DFT results

Calculations on AgAlAs2P2 (C2) (at 1 GPa) with DFT-PBEsol yield a lattice parameter a of 10.16 angstrom, a b-axis length of 4.297 angstrom, a c of 7.102 angstrom, a density ρ of 4.796 g/cm^3, an average nearest-neighbour interatomic distance of 2.364 angstrom and a d_min(Al–first shell) of 2.395 angstrom.
Calculations on rhombohedral LaFeO3 ((0001) plane strained biaxially by -4.5%) with DFT-PBE yield an average volume per atom of 11.4 Å3/atom. When unstrained LaFeO3 (Pnma) is measured, the volume is 12.11 Å³/atom (diffraction).
With PET-OMat-S+D3(BJ) (machine-learned potential), we obtain for trigonal VBr2 (P-3m1, No. 164) (remark: not the ground state) an average volume per atom of 24.7 Å3/atom.
Calculations on monoclinic Ta4Co6RhCu (Cm, No. 8) (-2.4% (100) biaxial strain, out-of-plane dimension fixed) with SevenNet-l3i5 (machine-learned potential) yield a total energy per atom referenced to zero strain of 26.52 meV atom⁻¹ and a half-trace of the in-plane stress tensor (compression negative) of -14.36 GPa.